compound  symmetry  theory  result  expt.
SrMg2F6  P-31m  DFT (r2SCAN)  mean atomic volume 13.6 A^3/atom  -
Ca5Al2As6  Pbam  r²SCAN+rVV10  mean atomic volume 23.6 A^3/atom  -
Hf3O3N2  Cmcm  DFT (r2SCAN)  formation energy from the elements -2.96 eV/atom  -
Ni2PtGa3  P6/mmm  DFT (r2SCAN)  total magnetic moment per atom 0.00 μB per atom  -
Si2ON2  Pbcn  DFT (r2SCAN)  mean atomic volume 11.9 A^3/atom  Si2ON2 (Cmc21): volume = 11.76 Å³/atom (diffraction)
Ti3B4Bi2  Immm  r²SCAN+rVV10  mean atomic volume 14.3 A^3/atom  -
CsSb  P212121  r²SCAN+rVV10  total magnetic moment per atom 0.00 μB per atom  -
Mn5AlB6  P21/m  DFT (r2SCAN)  maximum on-site magnetic moment 2.11 Bohr magnetons; saturation magnetic polarisation Js 1.08 T; magnitude of the spin polarization at the Fermi level 17 %; min(E_non-FM) − EFM 19 meV per magnetic atom  -